Calculated properties

formula & space group & case & experiment & method & volume [Å³/atom] \\
\hline
CdNiCl4 & C2/m, no. 12 & uniaxially strained by -1.2% along [010] & - & DFT (LDA) & 20.0 \\
cubic Laves phase ZrV2 & - & biaxial ε∥ = -2.4%, (001) plane & unstrained ZrV2 (Fd-3m): volume 17.23 Å³/atom (diffraction) & DFT-PBEsol & 15.8 \\
La4PbSb2 & I-42d, no. 122 & biaxial ε∥ = +2.4%, (001) plane & - & SevenNet-0 (machine-learned potential) & 34.4 \\
Ga3AsP2O12 & C2, no. 5 & - & - & DFT-PBEsol & 13.2 \\
HfRuN2 & P-6m2, no. 187 & - & - & DFT-PBEsol & 10.7 \\
Hf2NbMoN4 & P-6m2, no. 187 & biaxial ε∥ = +1%, (0001) plane & - & DFT-PBE & 11.3 \\
Sb2Te3 & R-3m & +4.5% uniaxial strain along [11-20] & unstrained Sb2Te3 (R-3m): volume 31.97 Å³/atom (302 K, diffraction) & PET-OMat-S+D3(BJ) (machine-learned potential) & 31.8 \\
MnFePt2 & Pmmm, no. 47 & uniaxially strained by -0.8% along [010] & - & MACE-MPA-0 (machine-learned potential) & 14.4 \\